trigonal Si₃P₄ (space group No. 159)
functional: PBEsol
remark: without LO-TO splitting
highest zone-center phonon frequency: 523 cm⁻¹
lab value: Si3P4 (P-43m): highest zone-centre phonon = 494 cm⁻¹ (nanostructure, infrared absorption)

CaSc2Si2O8 (space group P-3c1)
functional: MACE-MPA-0 (machine-learned potential)
elastic constant C44: 22.33 GPa

orthorhombic Hf₃N₂O₃ (space group No. 63), -2.25% [100] uniaxial strain
functional: PBEsol
hole mass (harmonic mean over directions): 0.821 m_e
energy relative to the unstrained cell: 5.203 meV/atom
uniaxial stress, positive in tension: -5.262 GPa

cubic BaPbO3 (space group Pm-3m)
functional: PBEsol
volume: 15.9 Å³ per atom
lab value: BaPbO3 (C2/m): volume = 15.47 Å³/atom (diffraction)

Ba2Cu2PSb (space group P-6m2), +3% biaxial strain in the (0001) plane, other dimensions held
functional: PBEsol
computed band gap: 0.00 eV

In2O3 (space group C2/m)
functional: r2SCAN+D4
computed band gap: 1.51 eV
lab value: In2O3 (bixbyite, Ia-3): band gap = 2.75 eV (indirect)

tetragonal ordered HgSe₀.₂₅Te₀.₇₅ (space group No. 121)
functional: PBEsol
volume: 33.1 Å³ per atom

orthorhombic ordered LuIn₁.₅Ga₁.₅ (space group No. 25)
functional: PET-OMAD-S (machine-learned potential)
bulk modulus: 65 GPa

trigonal TaZrNbSe₆ (space group No. 156)
functional: PBEsol
density of states within about 0.2 eV of the Fermi level: 0.394 states/eV per atom

tetragonal ordered In₀.₅Al₀.₅Sb (space group No. 115), +2% biaxial (110) strain at constant perpendicular cell length
functional: B3LYP
computed band gap: 1.26 eV

orthorhombic Zr₂LaNaO₆ (space group No. 51), Pmma ordering, 33% unlike pairs
functional: r2SCAN
energy relative to the Imm2 order: -27.13 meV/atom

hexagonal TaScNO (space group No. 187)
functional: PBEsol
density of states within about 0.2 eV of the Fermi level: 0.526 states/eV per atom

SrCa (space group R-3m)
functional: PBE
density of states within about 0.2 eV of the Fermi level: 1.282 states/eV per atom
mean Fermi velocity: 2.872 10⁵ m/s

R-phase FeBiO₃, +2.25% equibiaxial strain in (0001)
functional: SevenNet-l3i5 (machine-learned potential)
volume: 13.3 Å³ per atom
lab value: unstrained FeBiO3 (R3c): volume = 12.36 Å³/atom (296 K, diffraction)

TiPtIr2Si4 (space group Pm)
functional: PBEsol
lattice constant a: 5.423 Å
lattice constant b: 3.565 Å
lattice constant c: 6.111 Å
density: 10.40 g/cm³
mean distance to the nearest neighbour: 2.425 Å
β of the conventional cell: 90.40 °

trigonal PdTe₂ (space group No. 164), shear strain of +3.38% between the [11̄00] and [0001] directions
functional: WC
density of states within about 0.2 eV of the Fermi level: 0.481 states/eV per atom
energy relative to the unstrained cell: 1.953 meV/atom
shear stress: 0.890 GPa